DFT results

| compound | symmetry | system | functional | result | experimental value |
|---|---|---|---|---|---|
| GaCuRhTa | No. 216 | - | SevenNet-l3i5+D3(BJ) (machine-learned potential) | atomic volume 14.1 Å3/atom | - |
| ZrS3 | No. 11 | point defect Ni_Zr, 1 out of 8 | rVV10 | substitution energy E_sub 5.55 eV | - |
| Ag6CuPt7 | Amm2 | - | EAM (force field) | bulk modulus K 150 GPa | - |
| BaMg2Zn2Ge2 | R-3m | (11-20) surface, 11.2 Å film | r²SCAN | density of states within about 0.2 eV of the Fermi energy 0.235 states/eV per atom | - |
| AuCsF6 | No. 166 | (11-20) facet, 16.1 Å slab | PBEsol+D3 | E_vac − E_CBM 6.71 eV | - |
| ScSmGe | No. 139 | - | HSE06 | total magnetic moment per atom 2.00 μ_B/atom | saturation moment per atom = 0.06667 μB (approximate) |
| Zn2Cu7Sc3 | No. 166 | - | r²SCAN | ΔH_f -0.25 eV/atom | - |
| CsB3H3 | No. 225 | point defect V_Cs (q = 0), 28 atoms per supercell, pure elements as reference | MACE-MPA-0 (machine-learned potential) | energy of formation 2.73 eV | - |
| BiNO4 | No. 39 | 2D slab, 1 ML | HISS+SOC | E_vac − E_CBM 5.62 eV | - |
| NiRh | No. 141 | (100) facet, 9.0 Å slab | PBEsol | average distance from each atom to its closest neighbor 2.509 Å; distance between the top and bottom atomic planes of the slab 7.094 Å; closest atom–atom distance 2.487 Å | - |
| HgNa2Se2 | No. 139 | (100) facet, 10.6 Å slab | HSE06 | E_vac − E_CBM 3.32 eV | - |
| ZnAu4Sr2Si3 | No. 115 | point defect Si_Au (q = 0) (site 1 of 3), supercell of 30 atoms | r2SCAN+D3(BJ) | density of states within about 0.4 eV of the Fermi energy 0.357 states/eV per atom | - |